r2SCAN+rVV10 predicts that TaPt2S2Se4 (P3m1) (on the lattice of TaSn2S2Se4) has a density of states within about 0.2 eV of the Fermi level of 0.259 states/eV per atom. As measured, CoPt (phase not stated) at ambient pressure has a band gap of 0 eV (metallic, no gap). HSE06 predicts that CoPt (Pmma) (at 20 GPa) has a computed band gap of 0.00 eV. r2SCAN predicts that Co4SiGe (Pmn21) (on the lattice of Ru4SiGe) has a net moment of 0.90 μB/atom. WC predicts that Sn4N5 (C2/m) (remark: doubtful: it includes the strain energy of another functional's geometry) has an energy of formation of 0.13 eV/atom. r2SCAN gives Mo4CuPt2Ni (Amm2) a density of 12.97 g/cm³, a mean distance to the nearest neighbour of 2.654 Å, a lattice constant a of 4.425 Å, a lattice constant b of 5.467 Å, a lattice constant c of 9.488 Å and a mean distance from the Cu site to its 12 nearest neighbours of 2.717 Å. PBEsol predicts that LuTaO4 (Cmc2_1) has a mean electron mass of 1.70 m_e. SevenNet-l3i5 (machine-learned potential) predicts that Li3ScAs2 (P-3m1) has a volume of 16.4 Å³/atom. GAM gives Sr3TiAl2O9 (P-3m1) a density of states within about 0.4 eV of the Fermi level of 0.578 states/eV per atom. rev-vdW-DF2 gives SnWMoS6 (P3m1) a density of states within about 0.2 eV of the Fermi level of 0.279 states/eV per atom. PBEsol predicts that NbPt (Pm-3m) (remark: doubtful: the cell is unstable against strain in DFT) has an elastic constant C11 of 91.63 GPa, an elastic constant C12 of 308.7 GPa and an elastic constant C44 of 38.87 GPa. WC gives Tl2Se (P-3m1) (on the lattice of In2Se) a bulk modulus of 48 GPa. In the lab, SiC (P3m1) at ambient pressure shows a volume of 10.34 Å³/atom (diffraction). EDIP (force field) gives 21R-SiC (R3m) (at 4 GPa) a volume of 10.2 Å³/atom.